We ran PBEsol on Al2InScN4 (R3m) (+1% equibiaxial strain in (0001)) and found that its energy relative to the unstrained cell is 3.091 meV/atom and its mean in-plane stress, positive in tension is 5.118 GPa. When Ga4PAs2Bi (Amm2) is calculated with PET-OMAD-S (machine-learned potential) (remark: without LO-TO splitting), the highest zone-center phonon frequency is 317 cm⁻¹. We ran WC on MoPt2-type VPt2 (Immm) and found that its density of states within about 0.2 eV of the Fermi level is 0.697 states/eV per atom and its mean Fermi velocity is 4.581 10⁵ m/s. When CrV3 (Immm) is calculated with r2SCAN, the lowest optical phonon at the zone centre (negative if imaginary) is 232.4 cm⁻¹. When YScIn2N4 (I4/mmm) (at 8 GPa) is calculated with PET-OMat-S+D3(BJ) (machine-learned potential), the volume is 12.3 Å³ per atom. When scandium arsenate (Cmmm) is calculated with PBEsol, the formation energy is -2.19 eV per atom. We ran HISS+SOC on tantalum pentoxide (C2/m) (-2% equibiaxial strain in (100)) and found that its theoretical band gap is 5.53 eV. In the lab, unstrained Ta2O5 (phase not stated) shows a band gap of 4.2 eV (300 K). When orthorhombic magnesium silicon nitride (Pna21) is calculated with r2SCAN, the lattice constant a is 5.272 Å, the lattice constant b is 6.453 Å, the lattice constant c is 4.985 Å, the density is 3.149 g/cm³, the mean distance to the nearest neighbour is 1.822 Å and the shortest distance from Si to its first shell of neighbours is 1.732 Å. In the lab, MgSiN2 (Pna21) shows a = 5.272, b = 6.473, c = 4.986 Å (300 K, time-of-flight neutron powder diffraction, on the paper's own axes) and a density of 3.12 g/cm³ (X-ray density, X-ray powder diffraction). We ran PET-OMat-S (machine-learned potential) on Sn2CrTiO8 (Immm) (remark: doubtful: the cell and its end members may not have kept one structure) and found that its energy of mixing from CrSnO4 and TiSnO4 in the Cmmm structure is 11.44 meV/atom. When CsRb2Ir3S6 (Cm) is calculated with PBEsol, the mean electronic relative permittivity is 9.201 and the long-wavelength refractive index (mean over directions) is 3.033. When AlGaScN3 (P3m1) (-0.75% equibiaxial strain in (0001)) is calculated with r2SCAN, the strain normal to the (0001) plane is 0.257 %. We ran WC on AlGaN2 (P3m1) (remark: doubtful: it includes the strain energy of another functional's geometry) and found that its energy relative to the R3m structure is -9.82 meV/atom. We ran PBEsol on Ni5Ge (Cmmm) and found that its longitudinal speed of sound in a polycrystal is 5.939 km/s, its transverse speed of sound in a polycrystal is 2.967 km/s and its elastic Debye temperature is 449.2 K. We ran r2SCAN on MoMgN2 (P63/mmc) (+3% equibiaxial strain in (10-10)) and found that its static dielectric constant is 16.6. When Sn3Ga3Au2CuZr3 (P-1) is calculated with MS-PBEl, the density of states within about 0.4 eV of the Fermi level is 0.400 states/eV per atom. We ran PBEsol on SnZnCu2S3Se (P1) (uniaxially strained by -1% along [010]) and found that its volume is 20.1 Å³ per atom. When CaPdAg (Imma) is calculated with PET-OMat-S (machine-learned potential), the bulk modulus is 74 GPa. We ran rVV10 on Bi3SbS4Br4 (P1) (under biaxial strain of +2.4% in the (100) plane, other dimensions fixed) and found that its energy relative to the unstrained cell is 6.491 meV/atom and its mean in-plane stress, positive in tension is 1.391 GPa. We ran OFR2 on Nb5Ge (Cmmm) and found that its density of states within about 0.4 eV of the Fermi level is 0.860 states/eV per atom. When CaAl2Ge2O8 (P-3) is calculated with mTASK, the mean electron effective mass is 0.54 electron masses. When AlPd2La (R-3m) is calculated with AM05+SOC, the density of states within about 0.2 eV of the Fermi level is 0.578 states/eV per atom. When Sn2ZnCdO6 (R3) is calculated with r2SCAN, the lowest optical phonon at the zone centre (negative if imaginary) is 113.1 cm⁻¹. We ran r2SCAN on Sc5C3N (P63mc) and found that its density is 3.258 g/cm³, its mean distance to the nearest neighbour is 2.137 Å, its lattice constant a is 3.740 Å, its lattice constant c is 23.13 Å and its mean distance from the Sc site to its first shell of neighbours is 2.172 Å. When AgLuMg2 (F-43m) (constrained to the Mg2LaAg lattice) is calculated with PBEsol, the theoretical band gap is 0.00 eV.